BaPdNiSi in R3m; HSE06; D(E) averaged from about 0.2 eV below to about 0.2 eV above E$_{F}$: 0.556 states/eV per atom; mean Fermi velocity ⟨v$_{F}$⟩: 5.858 10⁵ m/s
iron(III) tantalate in I$\bar{4}$m2, -2.4% biaxial strain in the (001) plane; HSE06; magnetic moment: 0.00 μB per atom
BaSr2CaTe4 in P2/m; MGGAC (remark: doubtful); CBM effective mass: 0.38 m_e
YNi$_{4}$Sn in Cmmm; HSE06; heat of formation: -0.37 eV atom⁻¹
CaLa2HfO6 in R3; EV93; calculated band gap: 4.73 eV
ScPdIn$_{5}$ in P4/mmm; PBEsol+DMFT; calculated band gap: 0.00 eV
RbNaAg$_{2}$Te$_{2}$ in P$\bar{3}$m1; vdW-DF3-opt2; softest optical mode frequency at q = 0 (negative if unstable): 32.93 cm^-1
cubic zirconium nitride; MACE-MPA-0 (machine-learned potential); atomic volume: 12.2 Å3/atom [expt.: volume 11.99 Å³/atom (diffraction)]
Ba$_{2}$Cu$_{2}$SSe$_{2}$ in C2/m; HSE06; calculated band gap: 2.00 eV
AgIn2NiBiSb in C2; PBEsol (remark: without LO-TO splitting); highest phonon wavenumber at q = 0 (without LO–TO splitting): 162 cm^-1
RuRh$_{2}$Ag in P3m1; PBEsol; D(E) averaged from about 0.2 eV below to about 0.2 eV above E$_{F}$: 1.346 states/eV per atom; mean Fermi velocity ⟨v$_{F}$⟩: 3.006 10⁵ m/s; shear modulus (VRH average): 84.41 GPa; Hill-averaged Young's modulus: 226.2 GPa; single-crystal elastic constant C11: 403.8 GPa; single-crystal elastic constant C12: 169.0 GPa
BaAl$_{2}$ in Fd$\bar{3}$m; r²SCAN+rVV10; atomic volume: 25.4 Å3/atom
cobalt phosphosulfide in Pmn2$_{1}$, +1% uniaxial strain along [100]; PET-OMat-S (machine-learned potential) (remark: without LO-TO splitting); highest phonon wavenumber at q = 0 (without LO–TO splitting): 444 cm^-1
Zn$_{5}$TeSe$_{4}$ in Immm; MACE-MPA-0 (machine-learned potential); heat of formation: -0.38 eV atom⁻¹
RbKAuSb in P2$_{1}$/m; r2SCAN (remark: doubtful); hole effective mass (harmonic mean over directions): 1.635 m_e
wolframite-type magnesium molybdate; HSE06; calculated minimum direct band gap: 3.950 eV [expt.: MgMoO4 (C2/m): optical gap 4.97 eV (the energy at which the edge's Urbach tails converge, from 100 to 500 K, by optical absorption, on a single crystal)]
ZrTi$_{2}$N$_{3}$ in R32; MACE-MPA-0 (machine-learned potential); atomic volume: 10.4 Å3/atom
Pb6S5 in C2/m, -1% biaxial strain in the (001) plane; r2SCAN; D(E) averaged from about 0.4 eV below to about 0.4 eV above E$_{F}$: 0.154 states/eV per atom; energy relative to the unstrained structure: 0.850 meV per atom; mean in-plane stress (negative in compression): -0.482 GPa
K$_{2}$HSeI in P2$_{1}$/m; LDA; CBM effective mass: 0.30 m_e
NbVF$_{6}$ in I4/mmm, +0.5% uniaxial strain along [110]; PBEsol; average strain perpendicular to the loading direction: -0.033 %
gallium in R$\bar{3}$m, at 2 GPa; r2SCAN (remark: without LO-TO splitting); highest phonon wavenumber at q = 0 (without LO–TO splitting): 299 cm^-1 [expt.: Ga (Cmce) at ambient pressure: highest zone-centre phonon 246 cm⁻¹ (Raman scattering)]
tin diselenide in R$\bar{3}$m; BEEF-vdW; calculated minimum direct band gap: 0.815 eV [expt.: SnSe2 (CdI2 type, P-3m1): smallest direct gap 1.97 eV (single crystal, 77 K, allowed direct transitions, optical absorption edge)]
rock-salt ScSe in Fm-3m, -0.75% biaxial strain in the (110) plane; r2SCAN; D(E) averaged from about 0.2 eV below to about 0.2 eV above E$_{F}$: 0.595 states/eV per atom; mean Fermi velocity ⟨v$_{F}$⟩: 6.673 10⁵ m/s; energy relative to the unstrained structure: 1.137 meV per atom; mean in-plane stress (negative in compression): -1.233 GPa
TaGe in P$\bar{6}$m2; LDA; D(E) averaged from about 0.2 eV below to about 0.2 eV above E$_{F}$: 0.422 states/eV per atom; mean Fermi velocity ⟨v$_{F}$⟩: 6.432 10⁵ m/s; intraband plasma frequency ω$_{p}$ (isotropic average): 5.869 eV; Drude plasma frequency for light polarized in the basal plane: 5.860 eV; ħω_p,c: 5.887 eV; ⟨ρλ⟩ (orientational average): 11.24 10⁻¹⁶ Ω m²